Simulation summary

| compound | space group | case | observed | theory | remark | result |
|---|---|---|---|---|---|---|
| CaHf(PO4)2 | C2/m | - | - | HSE06 | - | atomic volume 13.3 Å3/atom |
| samarium hafnium nitride Sm₂HfN₃ | P3̄m1 | - | - | r²SCAN | 4f moments left out | total magnetic moment per atom 0.00 μ_B/atom |
| uranium cobalt boride UCo₃B₂ | P6/mmm | - | - | r²SCAN | - | elastic shear modulus 135 GPa; E 342 GPa |
| Ag7V8O24 | Pm | neutral O vacancy | - | r²SCAN | - | vacancy-induced change in total magnetic moment -3.03 μB |
| hafnium telluride HfTe₅ | Cmcm | - | band gap = 0.02 eV (single crystal, Arrhenius fit of resistance) | HSE06 | - | calculated band-gap energy 0.00 eV |
| Mo2N | P63/mmc | - | Mo2N (I41/amd): volume = 11.76 Å³/atom (diffraction) | r²SCAN | - | atomic volume 12.0 Å3/atom |
| CsCuMoO4 | I-4 | - | - | r²SCAN+U | - | atomic volume 20.7 Å3/atom |
| holmium palladium antimonide HoPdSb | F4̄3m | - | - | r²SCAN | - | crystal density 9.34 g/cm3; energy relative to the most stable decomposition products -159 meV per atom |
| CuGaO2 | Pna21 | - | - | HSE06 | - | total magnetic moment per atom 0.00 μ_B/atom |
| SiN | Pnnm | (110) surface plane | - | r²SCAN | - | surface energy γ 1.57 J m-2 |
| La3WO7 | P21/m | - | - | r²SCAN+U | - | calculated Eg (direct) 1.61 eV |
| NiCuAl₃ intermetallic | P3̄m1 | - | - | r²SCAN | - | elastic shear modulus 95 GPa; E 230 GPa |